Calculated properties

With BEEF-vdW, we obtain for La4RuIrAg2 in Pm a density of states N(E) averaged over approximately E_F ± 0.4 eV of 0.711 states/eV per atom and an enthalpy of mixing ΔH_mix from the P21/m end members La2IrAg and La2RuAg of -1.557 meV atom⁻¹.

With DFT (PBEsol), we obtain for BaRh2GeAs in I4mm an elastic tensor component C33 of 85.03 GPa, an elastic tensor component C44 of 39.38 GPa, a Poisson's ratio ν_H in the Hill approximation of 0.268, a longitudinal sound velocity v_l (polycrystalline) of 4.189 km s⁻¹, a v_t (polycrystal) of 2.359 km s⁻¹ and a θ_D from the mean sound velocity of 284.1 K.

With hybrid DFT (HSE06), we obtain for CaMnRhP2 in I-4m2 (+1% uniaxial strain along [100], other dimensions held) a density of states N(E) averaged over approximately E_F ± 0.2 eV of 0.258 states/eV per atom, an E(ε) − E(0) of 1.411 meV atom⁻¹ and a uniaxial stress (tension positive) of 2.962 GPa.

Calculations on ordered Hf0.5Ti0.5SeTe in Pm (+0.5% biaxial strain in the (100) plane) with r²SCAN+D3(BJ) yield a lowest optical phonon frequency at Γ (imaginary shown as negative) of 75.13 cm^-1.

With r²SCAN+rVV10, we obtain for Mg6Hf2ZrIn3 in C2/m (at 8 GPa) a density of states N(E) averaged over approximately E_F ± 0.4 eV of 0.383 states/eV per atom.

With DFT (PBEsol), we obtain for hexagonal cadmium sulfide (-1% uniaxial strain along [1-100]) a cell volume per atom of 25 A^3/atom. Experiment gives unstrained CdS (P63mc) a volume of 25.12 Å³/atom (diffraction).

Calculations on indium niobate in Cmcm with PET-OMat-S+D3(BJ) (machine-learned potential) yield a cell volume per atom of 15 A^3/atom. Measurements on InNbO4 (P2/c) find a volume of 11.96 Å³/atom (diffraction).

Calculations on ordered CdI0.5Cl2.5 in C2 with DFT (PBEsol) yield a cell volume per atom of 35 A^3/atom.

Calculations on Pb4CdS3Se2 in I4mm with rev-vdW-DF2 yield a formation enthalpy of -0.6 eV atom⁻¹.

With DFT (r2SCAN), we obtain for Mg2GaSn in I4/mmm (on the lattice of Mg2AlSn) a theoretical bandgap of 0.0 eV.

With DFT-LDA, we obtain for La2Ni3Ge in P-6m2 a formation enthalpy of -0.5 eV atom⁻¹.

Calculations on SrCaTiPtO6 in I-4 with DFT (r2SCAN) yield a formation enthalpy of -2.6 eV atom⁻¹.